HSE06 predicts that Cu3AsO4 in P-3m1 has a theoretical band gap of 1.5 eV.

HSE06 predicts that SrZrP2 in R-3m has a theoretical band gap of 0.0 eV.

G0W0 with spin-orbit coupling gives SiSeS in P21/c a theoretical band gap of 4.2 eV.

HSE06 predicts that AgCuS in Cmcm has a theoretical band gap of 1.1 eV. As measured, AgCuS (room-temperature orthorhombic (beta), Cmc21) has a band gap of 1.25 eV (powder, 300 K, diffuse reflectance).

HSE06 predicts that Tl2Sn2S5 in C2/c has a theoretical band gap of 2.1 eV. When it is measured, the band gap is 1.17 eV.

HSE06 gives Na2LiP in P63/mmc a theoretical band gap of 1.6 eV.

HSE06 predicts that Sr(OH)2 in Pnma has a theoretical band gap of 6.0 eV.

HSE06 gives MgAl2GeN4 in Pmn21 a theoretical band gap of 4.8 eV.

r2SCAN+rVV10 predicts that Ag2In2SeS3 in C2 has a theoretical band gap of 0.7 eV.

G0W0 with spin-orbit coupling predicts that RuAsTe in P21/c has a theoretical band gap of 0.6 eV.

HSE06 predicts that zinc-blende BP has a theoretical band gap of 1.9 eV. Measurements on it find a band gap of 2.1 eV.

G0W0 with spin-orbit coupling gives AgCdAlTe3 in Cm a theoretical band gap of 1.5 eV.

HSE06 predicts that thortveitite-type In2Ge2O7 in C2/m has a theoretical band gap of 3.9 eV. When it is measured, the band gap is 4.43 eV.

HSE06 gives TiV3O9 in Cc a theoretical band gap of 1.7 eV.

HSE06 gives Hg3Se2Cl2 in I213 a theoretical band gap of 2.9 eV. In experiments on it, the band gap is 3.2 eV.

PBEsol gives Fe5Co3 in Im-3m a theoretical band gap of 0.0 eV.

r2SCAN+rVV10 gives ordered Mg0.25Zn0.75S in P-43m a theoretical band gap of 2.9 eV. In the lab, Mg0.25Zn0.75S (alloy, P63mc) shows a band gap of 3.95 eV (film, 300 K, optical transmission).

HSE06 predicts that NaGdCl4 in P-1 has a theoretical band gap of 5.8 eV.

r2SCAN gives orthorhombic perovskite SrNbO3 a theoretical band gap of 0.0 eV.

HSE06 predicts that LiPrS2 in R-3m (remark: 4f levels left out) has a theoretical band gap of 2.6 eV.

HSE06 predicts that RbInBr2 in R-3m has a theoretical band gap of 3.4 eV.

HSE06 gives γ-Ba4Ta2O9 in P63/m a theoretical band gap of 5.6 eV.

r2SCAN+U gives Mg3NiO4 in I4/mmm a theoretical band gap of 4.1 eV.

HSE06 gives orthorhombic TbCrO3 (remark: 4f levels left out) a theoretical band gap of 4.4 eV. When TbCrO3 (Pnma) is measured, the band gap is 3.27 eV (powder, UV-Vis diffuse reflectance).